We ran MACE-MPA-0 (machine-learned potential) on ilmenite-type NaNbO3 in R-3 and found that its volume is 13.5 Å³ per atom. As measured, it has a volume of 12.83 Å³/atom (diffraction).

We ran PBEsol on AgCu2Al3O6 in C2/m and found that its hole mass (harmonic mean over directions) is 1.405 m_e.